{"compound": "Co2Ag3Al3", "space_group": "P4/mmm", "system": "at 2.5 GPa", "method": "DFT-PBEsol", "magnetic moment per atom [μB per atom]": 0.10}
{"compound": "NaGaS₂", "space_group": "I-42d", "system": "fixed AgGaS₂ cell", "method": "DFT (LDA)", "remark": "doubtful", "directionally averaged hole effective mass (harmonic mean) [mₑ]": 0.699}
{"compound": "BaLi₄As₂", "space_group": "R-3m", "method": "PET-OMat-S (machine-learned potential)", "average volume per atom [Å^3/atom]": 20.9}
{"compound": "Ta₅Ni", "space_group": "C2/m", "method": "EAM (force field)", "incompressibility [GPa]": 160}
{"compound": "Ga₄BN₄Sb", "space_group": "R3m", "method": "BLYP", "calculated Eg [eV]": 0.00}
{"compound": "Sr₃Ga₂SnGe", "space_group": "Imm2", "method": "DFT (r2SCAN)", "crystallographic density Dx [g/cm³]": 4.813, "mean nearest-neighbour (NN) spacing [Å]": 2.892, "lattice parameter a [Å]": 4.341, "cell length b [Å]": 4.875, "lattice parameter c [Å]": 19.36, "avg. NN distance at the Ga site (3 neighbors) [Å]": 2.564}
{"compound": "Sc₂HfAs₃", "space_group": "I4/mmm", "method": "DFT (r2SCAN)", "electronic DOS in a window of about ±0.2 eV centered on the Fermi energy [states/eV per atom]": 0.262}
{"compound": "C₄H₁₆B₅NO₁₁", "space_group": "P1", "system": "+0.75% equibiaxial strain in (001)", "method": "optB86b-vdW", "calculated minimum direct energy gap [eV]": 5.388}
{"compound": "Hf3Si2N", "space_group": "P-3m1", "method": "optPBE-vdW", "formation energy per atom [eV atom⁻¹]": -0.78}
{"compound": "Ni₃AgSb₂Bi", "space_group": "Cm", "system": "under uniaxial strain of +1.5% in the [001] direction", "method": "PET-MAD-S 1.6 (machine-learned potential)", "average volume per atom [Å^3/atom]": 18.4}
{"compound": "LaNa₃Se₃", "space_group": "R-3", "method": "PET-OMAD-S (machine-learned potential)", "average volume per atom [Å^3/atom]": 28.7}
{"compound": "Zr₂WTi₂C₅", "space_group": "R-3m", "system": "under an applied pressure of 16 GPa", "method": "DFT-PBEsol", "electronic DOS in a window of about ±0.4 eV centered on the Fermi energy [states/eV per atom]": 0.250}
{"compound": "Ir₃Ag₂Cu₂", "space_group": "I4mm", "method": "SevenNet-l3i5 (machine-learned potential)", "incompressibility [GPa]": 176}
{"compound": "Ca6Sc2O", "space_group": "Fm-3m", "method": "hybrid DFT (HSE06)", "Poisson's ratio (Voigt–Reuss–Hill average)": 0.319}
{"compound": "bilayer nickelate La326", "system": "under an applied pressure of 8 GPa", "method": "MACE-MPA-0 (machine-learned potential)", "average volume per atom [Å^3/atom]": 13.6, "measured": "La3Ni2O6 (I4/mmm) at ambient pressure: volume 13.83 Å³/atom (298 K, diffraction)"}
{"compound": "C₁₄H₁₆Cl₂N₂O₆", "space_group": "P-1", "system": "-1.2% equibiaxial strain in (100)", "method": "rVV10", "directionally averaged hole effective mass (harmonic mean) [mₑ]": 4.709, "strain energy [meV/atom]": 0.257, "mean in-plane stress (negative in compression) [GPa]": -0.341}
{"compound": "C2N2S2Se", "space_group": "Pnma", "system": "at 1 GPa", "method": "DD-RSH-CAM", "calculated Eg [eV]": 4.12}
{"compound": "AgIn₃Sb₂Se₂", "space_group": "P-4m2", "method": "SG4", "calculated Eg [eV]": 0.00}
{"compound": "Co₉Cu₅", "space_group": "Amm2", "system": "+3.6% equibiaxial strain in (001)", "method": "DFT-PBEsol", "average volume per atom [Å^3/atom]": 11.1}
{"compound": "PuRh₃", "space_group": "Pm-3m", "system": "+3.6% (111) biaxial strain, out-of-plane dimension fixed", "method": "DFT (r2SCAN)", "electronic DOS in a window of about ±0.2 eV centered on the Fermi energy [states/eV per atom]": 2.723, "average electron speed at the Fermi level [10⁵ m/s]": 1.482, "strain energy [meV/atom]": 53.95, "mean in-plane stress (negative in compression) [GPa]": 13.78}
{"compound": "Ga2STe2", "space_group": "Imm2", "system": "+1.5% biaxial strain in the (100) plane", "method": "DFT (LDA)", "electron effective mass [mₑ]": 0.15}
{"compound": "cubic BaFeO3", "space_group": "Pm-3m", "system": "+2.4% uniaxial strain along [001]", "method": "DFT (LDA)", "electronic DOS in a window of about ±0.2 eV centered on the Fermi energy [states/eV per atom]": 0.236, "spin polarization near the Fermi level [%]": -18.66, "max. atomic spin moment ms [μB]": 2.865}
{"compound": "AgGaS2", "space_group": "I-42d", "system": "on the lattice of AgGaSe2", "method": "DFT (r2SCAN)", "directionally averaged hole effective mass (harmonic mean) [mₑ]": 0.534}
{"compound": "K₂Te₅", "space_group": "C2/m", "method": "MACE-MPA-0 (machine-learned potential)", "lowest ω_opt(Γ) (< 0 if imaginary) [cm-1]": 28.35}